Sc2FeIr5B2 (P4/mbm): theory against experiment

Lattice constant a: calculated: DFT (PBE) 9.369 Å; DFT (r2SCAN) 9.352 Å | lab: 9.373 Å (Ti3Co5B2 type, 298 K)
Lattice constant c: calculated: DFT (PBE) 3.076 Å; DFT (r2SCAN) 3.038 Å | lab: 3.028 Å (diffraction)
Volume: calculated: DFT (r2SCAN) 13.28 Å³/atom; DFT (PBE) 13.47 Å³/atom | lab: 13.30 Å³/atom (diffraction)